DFT results

CuZn$_4$O$_5$ (Imm2)
functional: GGA-PBEsol
calculated band gap: 0.00 eV

ordered Mg$_{0.25}$Zn$_{0.75}$O (Pm), at 2 GPa
functional: GW (G₀W₀@PBE)
calculated band gap: 2.49 eV
experiment: Mg0.25Zn0.75O (alloy, wurtzite, P63mc): band gap 3.8 eV (film, 300 K, optical absorption)

LaYAl$_2$O$_6$ (I-42m), -1.2% biaxial strain in the (001) plane
functional: GGA-PBEsol
calculated band gap: 3.50 eV

Bi2O3 (P-3m1), at 1.5 GPa
functional: GGA-PBEsol
calculated band gap: 1.02 eV
experiment: Bi2O3 (α, monoclinic, P21/c) at ambient pressure: band gap 2.85 eV

HfZrN (Pm), +0.75% biaxial strain in the (001) plane
functional: optB88-vdW
calculated band gap: 0.00 eV

rutile titanium dioxide (P4$_2$/mnm), +4.5% uniaxial strain along [110], other dimensions held
functional: GW (G₀W₀@PBE)
calculated band gap: 3.15 eV
experiment: unstrained TiO2 (rutile, P42/mnm): band gap 3.0 eV (direct)

ScGaO3 (Pnma)
functional: HSE06 hybrid DFT
calculated band gap: 5.74 eV

ordered Al$_{0.5}$In$_{0.5}$Sb (P3m1)
functional: GGA-PBE
calculated band gap: 0.00 eV